DFT results

Calculations on a neutral Se interstitial in PdSe2 in Pa-3 (24-atom cell) with optB88-vdW yield a density of states within about 0.4 eV of the Fermi level of 0.487 states/eV per atom.

With DFT-PBE, we obtain for Ta-site W in sodium silver tantalum sulfide (NaAgTa₂S₆) in C2/m (1 out of 6) a lattice constant a of 14.64 Å, a lattice constant b of 3.375 Å, a lattice constant c of 7.825 Å, a mean distance from the doped site to its 8 nearest neighbours of 2.542 Å and a change in volume per atom of -0.846 %.

With DFT-PBEsol, we obtain for the (110) face of c-boron nitride (film thickness 8.9 Å) an ionization potential of 6.70 eV.

With PBE0@PBE, we obtain for a 2D form of Hf3 Se5 Te1 a calculated band gap of 1.86 eV.

With HSE06@PBE, we obtain for a sheet of InSe in R3m (2 layers) an electron affinity of 4.34 eV. In the lab, InSe (layered, R3m) shows an electron affinity of 4.45 eV (few layers).

Calculations on a 2D form of 1T-titanium(IV) telluride (layer count 5) with PBE+D3(BJ) yield a mean distance to the nearest neighbour of 2.750 Å, a height between the outermost atoms of 29.12 Å and a mean spacing of the layers of 6.404 Å.

With DFT-PBE, we obtain for the (111) surface of L12 Ni3Fe in Pm-3m (8.2 Å film) a surface energy of 2.02 J/m2.

Calculations on ordered Cd₀.₅Mg₀.₅Al₀.₅Ga₁.₅O₄ in R3m with r2SCAN+D3(BJ) (remark: doubtful: it includes the strain energy of another functional's geometry) yield an energy of mixing from CdMgGa4O8 and CdMgAl4O8 in the F-43m structure of 3.931 meV/atom.

Calculations on Cd-site Ag (site 1 of 2) in magnesium cadmium zinc oxide (MgCdZnO₃) in Cm (with 16.7% silver) with DFT (LDA) yield a net spin moment of the cell of 1 μB and a largest spin moment on one atom of 0.295 μB.

With DFT-r2SCAN, we obtain for the (001) face of m-zirconium oxide (film thickness 5.2 Å) an ionization potential of 7.40 eV.

With DFT (LDA), we obtain for a neutral Si vacancy defect (next to 3 Mo, 5 Si and 2 W) in ordered W₀.₅Mo₀.₅Si₂ in P2₁/m (supercell of 24 atoms) a density of states within about 0.4 eV of the Fermi level of 0.387 states/eV per atom.

Calculations on As7 Ga7 In1 Se1 in P1 (well-separated dopants) with DFT (LDA) (remark: doubtful: it includes the strain energy of another functional's geometry) yield an interaction energy of the pair (negative for attraction) of 0.117 eV.

Calculations on the (010) surface of TiVO4 in Pc (13.7 Å film) with DFT-PBE yield a work function of 5.33 eV.

With DFT-HSE06, we obtain for the (112̄0) face of Ge1 Si3 Sn2 in P3m1 (4.2-Å-thick slab passivated with hydrogen) a calculated smallest direct gap of 2.686 eV.

Calculations on a neutral As vacancy in Mg2AsI in R3m (28-atom cell, from the pure elements) with DFT (LDA) (remark: doubtful) yield a formation energy of 2.60 eV.

With DFT (LDA), we obtain for potassium niobium oxide in P4mm ((001) biaxial strain, ε∥ = +2.25%) a lattice constant a of 4.036 Å and a lattice constant c of 3.935 Å. In the lab, unstrained KNbO3 (tetragonal perovskite, P4mm) shows a = 3.997 Å.

With PBE+D3(BJ), we obtain for the (110) face of ordered SrSe₀.₅S₀.₅ in P4/mmm (film thickness 15.5 Å) (remark: doubtful: it includes the strain energy of another functional's geometry) a surface energy of 0.54 J/m2.

With PBE+D2, we obtain for a 2D form of niobium molybdenum sulfide (NbMoS₄) in Pmma (layer count 2) a work function of 6.02 eV.

Calculations on L12 FePd₃ in Pm3̄m with LDA (VWN) yield a calculated band gap of 0.00 eV. In experiments on it, the band gap is 0 eV (a metal, no gap).

Calculations on Si-site B in alpha-cristobalite silicon dioxide (1 out of 8) with DFT-PBE yield a net spin moment of the cell of 1 μB and a largest spin moment on one atom of 0.241 μB.

With DFT-r2SCAN, we obtain for Ba-site K in barium calcium tungsten oxide in I4/m (1 out of 6) a net spin moment of the cell of 0.999 μB and a largest spin moment on one atom of 0.108 μB.

Calculations on the (101̄1) face of tr3-calcium disilicide (film thickness 16.1 Å) with PET-OMat-S (machine-learned potential) yield a surface energy of 0.90 J/m2.

Calculations on a sheet of HfZrS4 with DFT-PBEsol yield an ionization potential of 6.34 eV.

With DFT-HSE06, we obtain for the (112̄0) face of ordered In₀.₅Ga₀.₅P in P3m1 (film thickness 8.0 Å) an electron affinity of 3.42 eV.

Calculations on a neutral C vacancy (next to 1 Hf and 5 Zr) in HfZrC2 in P4/nmm (32-atom cell, from the pure elements) with PET-OMat-S (machine-learned potential) yield a formation energy of 1.32 eV.

Calculations on zincblende zinc(II) sulfide in F4̄3m with HSE06@PBE yield a calculated band gap of 3.41 eV. Experimentally, it has a band gap of 3.66 eV (β).

Calculations on hafnium molybdenum nitride (HfMoN₂) in P6̄m2 with DFT-r2SCAN yield a density of states within about 0.2 eV of the Fermi level of 0.575 states/eV per atom and a mean Fermi velocity of 2.826 10⁵ m/s.

Calculations on the (110) face of Ag1 As1 I1 P1 in Pmm2 (film thickness 8.2 Å) with DFT-r2SCAN (remark: doubtful) yield a density of states within about 0.2 eV of the Fermi level of 0.151 states/eV per atom.

With DFT-r2SCAN, we obtain for the (0001) surface of Ni3S2 in R32 (4.7 Å film) a work function of 5.37 eV.

Calculations on a 2D form of Nb1 S1 Se1 in P6₃mc (layer count 2) with MS2 (remark: doubtful) yield a work function of 5.96 eV.

Calculations on the neutral vacancy in fcc platinum (supercell of 27 atoms) with DFT-r2SCAN yield a density of states within about 0.4 eV of the Fermi level of 1.383 states/eV per atom.

With DFT (LDA), we obtain for the (110) face of bcc indium metal (film thickness 10.5 Å) (remark: doubtful) a density of states within about 0.2 eV of the Fermi level of 0.508 states/eV per atom.